Simulation summary

crystal, space group, system, functional, bulk modulus [GPa], measured
GeSi9, No. 160, -, Tersoff (force field), 95, -
HgZnS2, No. 156, -, PBE+D3(BJ), 63, -
Pd3Fe, No. 221, at the lattice parameters of Co3Fe, PBEsol, 675, "Pd3Fe (atomically ordered cubic (Cu3Au type), Pm-3m): bulk modulus 188 GPa (single crystal, high-pressure single-crystal neutron diffraction)"
Ruddlesden-Popper Sr2ZrO4, I4/mmm, at 4 GPa, PBE, 136, -
NdSn2Pb, No. 123, -, PET-OMat-S (machine-learned potential), 50, -
double perovskite Cs2AgInF6, No. 225, -, PBEsol, 48, -
BiVAl2O6, No. 146, -, PET-OMat-S (machine-learned potential), 164, -
NaLiY2Se4, No. 8, -, SevenNet-l3i5 (machine-learned potential), 39, -
GaAl2N3, No. 119, -, PET-OMAD-S (machine-learned potential), 190, -
Na2TaNbO6, No. 146, -, SevenNet-0 (machine-learned potential), 111, -
LaBi2O4Cl, No. 123, at the lattice parameters of YBi2O4Cl, MACE-MPA-0 (machine-learned potential), 88, -
AlN, F-43m, -, r2SCAN+D4, 216, "AlN (wurtzite, P63mc): bulk modulus 220 GPa"
cubic Laves phase LaAl2, Fd-3m, -, LDA, 73, bulk modulus 69 GPa
GaAs, Fm-3m, on the lattice of InAs, PET-MAD-S 1.6 (machine-learned potential), 25, unstrained GaAs (F-43m): bulk modulus 75.5 GPa
PdAuGe2, No. 31, -, PET-OMat-S (machine-learned potential), 98, -
TaWCN, P-6, -, PET-OMat-S (machine-learned potential), 310, -
half-Heusler YPdBi, -, -, PBEsol, 88, -
fcc Pd, -, -, PBE, 172, bulk modulus 195 GPa
ScGaN2, No. 123, -, PBE, 192, -
Sr2ZrTiO6, Amm2, -, SevenNet-l3i5+D3(BJ) (machine-learned potential), 134, -
AlVO4, No. 65, -, PBE, 202, -
MnFePtNi9, Amm2, -, SevenNet-0 (machine-learned potential), 195, -
MgZnAl4O8, F-43m, -, MACE-MPA-0 (machine-learned potential), 192, -
antifluorite K2Te, -, -, PET-OMat-S (machine-learned potential), 13, -
WMoS2Te2, No. 187, -, rVV10, 50, -
ScInAl2N4, No. 82, -, PBEsol, 169, -
Ti3Pt3GeSi2, No. 174, -, MACE-MPA-0 (machine-learned potential), 163, -
Cd4S2SeTe, No. 8, -, Stillinger-Weber (force field), 54, -
cubic perovskite SrZrO3, -, -, PBEsol, 165, "SrZrO3 (Pnma): bulk modulus 157 GPa (powder, quoted from McKnight et al. and Knight and Bull)"
Ta2W3Ge5Si5, Cm, -, PET-OMAD-S (machine-learned potential), 185, -
NbN, No. 225, -, PET-OMAD-S (machine-learned potential), 350, bulk modulus 319 GPa (on a polycrystal)
Zn2In3AlO8, No. 166, -, SevenNet-0 (machine-learned potential), 145, -